Calculated properties

| compound | symmetry | system | method | remark | result | lab value |
|---|---|---|---|---|---|---|
| W2SnS5Te | Cm | - | r2SCAN+rVV10 | - | lattice parameter along the a axis 17.28 Å; b-axis length 3.341 Å; unit-cell parameter c 7.171 Å; density 6.571 g/cm³; mean distance to the closest neighbouring atom 2.470 Å; conventional unit cell angle β 109.0 ° | - |
| Tl2SeBr6 | I4/m | - | HSE06 hybrid DFT | - | lattice parameter along the a axis 7.406 Å; unit-cell parameter c 10.85 Å; density 5.399 g/cm³; mean distance to the closest neighbouring atom 2.778 Å; mean Tl–neighbor distance (12 nearest neighbors) 3.755 Å | - |
| Pb2MgSnTe4 | R3m | (11-20) biaxial strain, ε = +1% | HSE06 hybrid DFT | - | lattice parameter along the a axis 4.506 Å; unit-cell parameter c 44.42 Å; density 6.877 g/cm³; mean distance to the closest neighbouring atom 3.108 Å; shortest center-to-vertex distance in the Te coordination polyhedron 2.985 Å; maximum distance from Te to its first-shell neighbors 3.341 Å | - |
| spinel Sn3N4 | Fd-3m | - | r2SCAN meta-GGA | doubtful | lattice parameter along the a axis 9.037 Å | a = 9.037 Å (powder, neutron diffraction) |
| AuAgCl6 | R-3 | (0001) biaxial strain, ε = -1.5% | HSE06 hybrid DFT | - | lattice parameter along the a axis 6.293 Å; unit-cell parameter c 17.42 Å; density 4.316 g/cm³; mean distance to the closest neighbouring atom 2.385 Å; shortest center-to-vertex distance in the Ag coordination polyhedron 2.725 Å; maximum distance from Ag to its first-shell neighbors 2.725 Å | - |
| SeTe2 | P1 | (001) biaxial strain, ε = +0.5% | HSE06+D3 | - | lattice parameter along the a axis 4.543 Å; b-axis length 7.139 Å; unit-cell parameter c 7.108 Å; density 5.623 g/cm³; mean distance to the closest neighbouring atom 2.615 Å; shortest center-to-vertex distance in the Se coordination polyhedron 2.578 Å | - |
| Ga4PAsSb2 | Amm2 | - | r2SCAN meta-GGA | - | lattice parameter along the a axis 4.134 Å; b-axis length 8.265 Å; unit-cell parameter c 11.71 Å; density 5.217 g/cm³; mean distance to the closest neighbouring atom 2.482 Å; mean Ga–neighbor distance (4 nearest neighbors) 2.535 Å | - |
| WTiO4 | Imm2 | - | GGA-PBEsol | - | lattice parameter along the a axis 3.998 Å; b-axis length 6.546 Å; unit-cell parameter c 7.356 Å; density 5.101 g/cm³; mean distance to the closest neighbouring atom 1.872 Å | - |
| SrPbSe2 | P4/mmm | - | r2SCAN meta-GGA | - | lattice parameter along the a axis 4.403 Å; unit-cell parameter c 6.218 Å; density 6.235 g/cm³; mean distance to the closest neighbouring atom 3.109 Å | - |
| Li3NbO4 | I4/mmm | under 1.5 GPa pressure | r2SCAN meta-GGA | - | lattice parameter along the a axis 4.097 Å; unit-cell parameter c 8.372 Å; density 4.200 g/cm³; mean distance to the closest neighbouring atom 1.998 Å; shortest center-to-vertex distance in the Nb coordination polyhedron 1.909 Å; maximum distance from Nb to its first-shell neighbors 2.048 Å | - |
| MgAgInSe3 | Cm | - | HSE06 hybrid DFT | - | lattice parameter along the a axis 14.16 Å; b-axis length 4.256 Å; unit-cell parameter c 6.094 Å; density 4.840 g/cm³; mean distance to the closest neighbouring atom 2.580 Å; conventional unit cell angle β 115.3 ° | - |
| ZnHfN2 | P3m1 | [0001] axis strained uniaxially by +3% | r2SCAN meta-GGA | - | lattice parameter along the a axis 3.223 Å; unit-cell parameter c 5.438 Å; density 9.229 g/cm³; mean distance to the closest neighbouring atom 2.056 Å; shortest center-to-vertex distance in the Zn coordination polyhedron 1.974 Å; maximum distance from Zn to its first-shell neighbors 2.158 Å | - |
| Y6AlGaN2 | Fm-3m | - | r2SCAN meta-GGA | - | lattice parameter along the a axis 9.506 Å; density 5.089 g/cm³; mean distance to the closest neighbouring atom 2.573 Å; mean N–neighbor distance (6 nearest neighbors) 2.376 Å | - |
| PdZn3 | P63/mmc | - | r2SCAN meta-GGA | - | lattice parameter along the a axis 5.408 Å; unit-cell parameter c 4.379 Å; density 9.058 g/cm³; mean distance to the closest neighbouring atom 2.686 Å | - |
| L10 MnPd | P4/mmm | (001) biaxial strain, ε = -0.5% | r2SCAN meta-GGA | - | lattice parameter along the a axis 2.877 Å; unit-cell parameter c 3.582 Å; density 9.036 g/cm³; mean distance to the closest neighbouring atom 2.711 Å; shortest center-to-vertex distance in the Pd coordination polyhedron 2.711 Å; maximum distance from Pd to its first-shell neighbors 2.877 Å | unstrained MnPd (P4/mmm): a = 2.877, c = 3.585 Å (diffraction) |
| Sc2GaAl | Pmma | - | r2SCAN meta-GGA | - | lattice parameter along the a axis 4.735 Å; b-axis length 3.368 Å; unit-cell parameter c 9.479 Å; density 4.099 g/cm³; mean distance to the closest neighbouring atom 2.880 Å | - |
| BaCuAs2 | Cmcm | - | r2SCAN meta-GGA | - | lattice parameter along the a axis 4.712 Å; b-axis length 17.05 Å; unit-cell parameter c 4.551 Å; density 6.374 g/cm³; mean distance to the closest neighbouring atom 2.737 Å; shortest center-to-vertex distance in the Cu coordination polyhedron 2.515 Å | - |
| RuRh | P-6m2 | - | r2SCAN meta-GGA | - | lattice parameter along the a axis 2.707 Å; unit-cell parameter c 4.303 Å; density 12.41 g/cm³; mean distance to the closest neighbouring atom 2.659 Å | - |
| α-PbO2-type GeO2 | Pbcn | - | GGA-PBEsol | - | lattice parameter along the a axis 4.326 Å; b-axis length 5.345 Å; unit-cell parameter c 4.791 Å; density 6.274 g/cm³; mean distance to the closest neighbouring atom 1.876 Å | GeO2 (amorphous, glass): density = 3.65 g/cm³ |
| CaZrBi2 | R-3m | - | r2SCAN meta-GGA | - | lattice parameter along the a axis 4.310 Å; unit-cell parameter c 22.40 Å; density 7.593 g/cm³; mean distance to the closest neighbouring atom 3.067 Å; shortest center-to-vertex distance in the Bi coordination polyhedron 3.021 Å; maximum distance from Bi to its first-shell neighbors 3.206 Å | - |
| In2Ga2PAs3 | P3m1 | - | r2SCAN meta-GGA | - | lattice parameter along the a axis 4.111 Å; unit-cell parameter c 13.62 Å; density 5.204 g/cm³; mean distance to the closest neighbouring atom 2.491 Å; shortest center-to-vertex distance in the Ga coordination polyhedron 2.451 Å; maximum distance from Ga to its first-shell neighbors 2.500 Å | - |
| Cd2SrWO6 | C2/m | - | r2SCAN meta-GGA | - | lattice parameter along the a axis 9.961 Å; b-axis length 5.909 Å; unit-cell parameter c 5.644 Å; density 7.110 g/cm³; mean distance to the closest neighbouring atom 2.019 Å; conventional unit cell angle β 123.6 ° | - |
| GeSi3 | P-4m2 | - | r2SCAN meta-GGA | - | lattice parameter along the a axis 3.884 Å; unit-cell parameter c 5.486 Å; density 3.148 g/cm³; mean distance to the closest neighbouring atom 2.369 Å; shortest center-to-vertex distance in the Ge coordination polyhedron 2.394 Å; maximum distance from Ge to its first-shell neighbors 2.394 Å | - |
| β-TeO3 | - | [0001] axis strained uniaxially by +3% | r2SCAN meta-GGA | - | lattice parameter along the a axis 4.883 Å; unit-cell parameter c 13.47 Å; density 6.290 g/cm³; mean distance to the closest neighbouring atom 1.924 Å; shortest center-to-vertex distance in the Te coordination polyhedron 1.924 Å; maximum distance from Te to its first-shell neighbors 1.924 Å | unstrained TeO3 (R-3c): a = 4.9, c = 13.02 Å (powder X-ray diffraction), density = 5.08 g/cm³ (288 to 298 K) |
| MgZn3S2Te2 | C2 | [100] axis strained uniaxially by +1.6% | HSE06 hybrid DFT | - | lattice parameter along the a axis 13.18 Å; b-axis length 5.801 Å; unit-cell parameter c 5.859 Å; density 4.464 g/cm³; mean distance to the closest neighbouring atom 2.458 Å; shortest center-to-vertex distance in the Te coordination polyhedron 2.637 Å | - |
| Al4As3Sb | Pmm2 | under 1.5 GPa pressure | r2SCAN meta-GGA | - | lattice parameter along the a axis 4.074 Å; b-axis length 8.159 Å; unit-cell parameter c 5.756 Å; density 3.944 g/cm³; mean distance to the closest neighbouring atom 2.470 Å; shortest center-to-vertex distance in the Sb coordination polyhedron 2.601 Å | - |
| Al2BAs3 | I-4m2 | (001) biaxial strain, ε = -1.5% | r2SCAN meta-GGA | - | lattice parameter along the a axis 3.719 Å; unit-cell parameter c 16.76 Å; density 4.146 g/cm³; mean distance to the closest neighbouring atom 2.290 Å; shortest center-to-vertex distance in the As coordination polyhedron 2.185 Å; maximum distance from As to its first-shell neighbors 2.411 Å | - |
| CdHgSeTe | R3m | +3% biaxial strain in the (0001) plane | r2SCAN meta-GGA | - | lattice parameter along the a axis 4.640 Å; unit-cell parameter c 42.95 Å; density 6.465 g/cm³; mean distance to the closest neighbouring atom 2.757 Å; shortest center-to-vertex distance in the Cd coordination polyhedron 2.761 Å; maximum distance from Cd to its first-shell neighbors 2.852 Å | - |
| ZnSiAs2 | R3m | under 6 GPa pressure | r2SCAN meta-GGA | - | lattice parameter along the a axis 3.863 Å; unit-cell parameter c 18.80 Å; density 4.986 g/cm³; mean distance to the closest neighbouring atom 2.309 Å; shortest center-to-vertex distance in the Zn coordination polyhedron 2.316 Å; maximum distance from Zn to its first-shell neighbors 2.441 Å | ZnSiAs2 (chalcopyrite, I-42d) at ambient pressure: density = 4.7 g/cm³ |
| Mo3S2SeTe3 | Cm | under 4 GPa pressure | r2SCAN+D3(BJ) | - | lattice parameter along the a axis 12.92 Å; b-axis length 3.338 Å; unit-cell parameter c 10.38 Å; density 7.332 g/cm³; mean distance to the closest neighbouring atom 2.500 Å; shortest center-to-vertex distance in the Mo coordination polyhedron 2.376 Å | - |
| TaAl | I41/amd | - | r2SCAN meta-GGA | - | lattice parameter along the a axis 3.930 Å; unit-cell parameter c 8.624 Å; density 10.37 g/cm³; mean distance to the closest neighbouring atom 2.779 Å | - |
| layered LiMoO2 | R-3m | - | r2SCAN meta-GGA | - | lattice parameter along the a axis 2.769 Å; unit-cell parameter c 16.07 Å; density 6.299 g/cm³; mean distance to the closest neighbouring atom 2.069 Å; mean Mo–neighbor distance (6 nearest neighbors) 2.119 Å | a = 2.866, c = 15.474 Å (neutron powder diffraction) |